[DFT (r2SCAN)] MgCd2Se3 (Imm2), (010) surface: surface energy = 0.4 J/m2
[r2SCAN+rVV10] LaSeS (P2_1/c, monoclinic): shear modulus = 42 GPa, Young's modulus = 107 GPa
[r2SCAN+rVV10] InGeTe (P3m1, trigonal): density = 6.65 g/cm³, energy above competing phases = 316 meV/atom, cohesive energy = 3.03 eV/atom, states at Fermi level = 0.50 per eV per atom
[DFT (r2SCAN)] SrCaYBiO6 (P2_1, monoclinic), (010) surface: surface energy = 1.2 J/m2
[r2SCAN+U] NiTaO3 (P-1, triclinic): shear modulus = 85 GPa, Young's modulus = 222 GPa
[r2SCAN+rVV10] Ga4SbAs3 (P-43m), (100) surface: surface energy = 1.0 J/m2
[DFT (r2SCAN)] KTa3O8 (P2_1/c, monoclinic): bulk modulus = 99 GPa
[DFT (r2SCAN)] Sc2OsPb (Fm-3m, cubic): bulk modulus = 121 GPa
[DFT (r2SCAN)] Zr6AgIn (I-4m2, tetragonal): net magnetic moment = 0.0 μB/atom
[DFT (PBEsol)] Heusler Co2MnSi (Fm-3m, cubic): phonon-limited resistivity at 300 K along the best direction = 10.57 μΩ cm, mean spin polarisation of a current that phonons alone scatter = 100 %, size of the mean spin polarisation of a current that phonons alone scatter = 100 %, largest spin polarisation along any direction of a current that phonons alone scatter = 100 %
[r2SCAN+rVV10] CsBe4P3 (P4/mmm, tetragonal), (001) surface: surface energy = 0.4 J/m2
[ensemble Monte Carlo (on r2SCAN's valleys corrected by HSE06)] CaAu2O4 (I4_1/a, tetragonal) (remark: still rising where the simulation ends): maximum drift velocity of electrons = 0.59 10⁷ cm/s
[hybrid DFT (HSE06)] CuZn2AlS4 (I-42m): net magnetic moment = 0.0 μB/atom
[Boltzmann equation in r2SCAN] MgZn2Se3 (Cc, monoclinic): ratio of the best direction's lattice thermal conductivity to the worst's at 300 K by the Boltzmann equation in r2SCAN = 1.14, lattice thermal conductivity in its worst direction at 300 K by the Boltzmann equation in r2SCAN = 10.71 W/(m K), mean width of the phonons, as a share of their frequency, at 300 K by the Boltzmann equation in r2SCAN = 0.85 %, mean lattice thermal conductivity at 300 K by the Boltzmann equation in r2SCAN = 11.44 W/(m K), mean lattice thermal conductivity in r2SCAN at 300 K in grains of 20 nm = 2.64 W/(m K); vs measured: MgZn2Se3 (alloy, P63mc): thermal conductivity 2.287 W/(m K) (295 K, photopyroelectric calorimetry)
[hybrid DFT (HSE06)] gaspéite (nickel(II) carbonate), temperature: 300: share of the heat-carrying phonons' scattering that is by four-phonon collisions at 300 K by the Boltzmann equation in HSE06 = 6.8 %, free path beyond which half of the heat is carried at 300 K by the Boltzmann equation in HSE06 = 21.5 nm
[r2SCAN+rVV10] Nd2Mg (Cmcm, orthorhombic): bulk modulus = 38 GPa
[Boltzmann equation in r2SCAN, with S's mass set to 128] Sc2SiS (R-3m, rhombohedral), temperature: 300, grain: 20, mass of: S, mass: 128.0 (remark: without scattering by electrons; metallic, and in good metals electrons carry most of the heat; the lattice part leaves out scattering by electrons, so may be too high): mean lattice thermal conductivity at 300 K by the Boltzmann equation in r2SCAN, with one element's mass changed = 9.18 W/(m K), lattice thermal conductivity in its best direction at 300 K by the Boltzmann equation in r2SCAN, with one element's mass changed = 9.74 W/(m K), lattice thermal conductivity in its worst direction at 300 K by the Boltzmann equation in r2SCAN, with one element's mass changed = 8.90 W/(m K), ratio of the best direction's lattice thermal conductivity to the worst's at 300 K by the Boltzmann equation in r2SCAN, with one element's mass changed = 1.09, mean lattice thermal conductivity with one isotope of each element at 300 K by the Boltzmann equation in r2SCAN, with one element's mass changed = 9.39 W/(m K), lattice thermal conductivity along a at 300 K by the Boltzmann equation in r2SCAN, with one element's mass changed = 8.90 W/(m K)
[r2SCAN+rVV10] BiSc3S6 (P2_1/m, monoclinic): lattice thermal conductivity in its best direction at 300 K by the Boltzmann equation in r2SCAN = 2.77 W/(m K)
[DFT (r2SCAN)] EuGd2Te4 (P2/m, monoclinic): density = 6.33 g/cm³, energy above competing phases = 7 meV/atom, cohesive energy = 4.50 eV/atom
[DFT (r2SCAN)] beta-B2O3 (Cmc21): formation energy = -2.5 eV/atom; vs measured: B2O3 (hexagonal, P3121): formation enthalpy -1272.8 kJ/mol (298 K)
[DFT (r2SCAN)] La5Pb3Se (P6_3/mcm, hexagonal): bulk modulus = 53 GPa
[hybrid DFT (HSE06)] gadolinium(III) oxide (Gd2O3) (Ia-3, cubic): calculated least direct gap = 5.18 eV; vs measured: Gd2O3 (C2/m): optical gap 5.1 eV (roughly, at an unstated temperature, by electron energy-loss spectroscopy, on a thinned polycrystal)
[DFT (PBEsol)] Nd2BiO2 (I4/mmm, tetragonal), wavelength: 633, thickness: 10: least plasma energy over polarisations = 0.23 eV, ratio of the second-greatest to the greatest of the three principal plasma energies = 1, width of the clear window above the lowest plasmon = 0.30 eV, reflectance at 633 nm = 24 %, plasmonic quality −ε1/ε2 at 633 nm = 0.00, lightness L* = 48
[DFT (r2SCAN)] MgGeTeO6 (P42nm): calculated gap's slope with the logarithm of the volume = -9.88 eV, gap's slope with pressure = 50.5 meV per GPa, calculated least direct gap's slope with the logarithm of the volume = -9.88 eV